r²SCAN predicts that cubic AuOsSc2 (Fm-3m, #225) has a volume of 17.7 Å³ per atom.
HSE gives monoclinic Sm2C3N6 (C2/m, #12) a volume of 13.6 Å³ per atom.
r²SCAN gives tetragonal Bi3In5 (I4/mcm, #140) a volume of 28.9 Å³ per atom.
r2SCAN+rVV10 gives monoclinic SnCs2Te2Se (C2/m, #12) a volume of 44.2 Å³ per atom.
r2SCAN0 predicts that monoclinic ScY7O12 (C2/c, #15) has a volume of 14.4 Å³ per atom.
r²SCAN predicts that monoclinic Hf4Sc3N8 (C2/m, #12) has a volume of 12.1 Å³ per atom.
r2SCAN+U gives triclinic ZnV4P6O24 (P-1, #2) a volume of 11.5 Å³ per atom.
In experiments on Cd2Ba2As3 (C2/m), the volume is 28.50 Å³/atom (170 K, diffraction). r2SCAN+rVV10 predicts that monoclinic Cd2Ba2As3 (C2/m, #12) has a volume of 28.6 Å³ per atom.
HSE gives orthorhombic calcium azide (Fddd, #70) a volume of 13.4 Å³ per atom.
r²SCAN predicts that Zr3Co8Ga (R3m) has a volume of 13.5 Å³ per atom.
r²SCAN predicts that monoclinic NbTaO4 (P21, #4) has a volume of 11.7 Å³ per atom.
r²SCAN predicts that monoclinic Pt2Se3 (C2/m, #12) has a volume of 21.5 Å³ per atom.
Experimentally, Ir2CuS4 (Fd-3m) has a volume of 17.05 Å³/atom (295 K, diffraction). r2SCAN+rVV10 gives spinel Ir2CuS4 a volume of 16.9 Å³ per atom.
PBE0 predicts that monoclinic TaLa2LiO6 (P21/c, #14) has a volume of 12.9 Å³ per atom.
r²SCAN predicts that tetragonal MnV2B2 (P4/mbm, #127) has a volume of 9.2 Å³ per atom.
r²SCAN predicts that TbFeB (Pnma) has a volume of 15.5 Å³ per atom.
r2SCAN+U predicts that orthorhombic CuY2O4 (Cmce, #64) has a volume of 12.6 Å³ per atom.
r²SCAN gives hexagonal Rh3LaGe2 (P63/mmc, #194) a volume of 17.7 Å³ per atom.
r²SCAN predicts that tetragonal AlTi8 (I4/mmm, #139) has a volume of 17.1 Å³ per atom.
r²SCAN predicts that orthorhombic BeY2CaO5 (Pnma, #62) has a volume of 11.2 Å³ per atom.
r²SCAN predicts that cubic Hg12Ag (Im-3, #204) has a volume of 25.2 Å³ per atom.
As measured, Sr2PbO4 (Pbam) has a volume of 15.47 Å³/atom (diffraction). r²SCAN predicts that orthorhombic strontium orthoplumbate (Pbam, #55) has a volume of 15.7 Å³ per atom.
Experiment gives ZnAl2O4 (Fd-3m) a volume of 9.46 Å³/atom (diffraction). r2SCAN+U gives zinc aluminate spinel (Fd-3m, #227) a volume of 9.4 Å³ per atom.
r2SCAN+rVV10 gives Ce5Sb4As (I4/mmm) a volume of 32.5 Å³ per atom.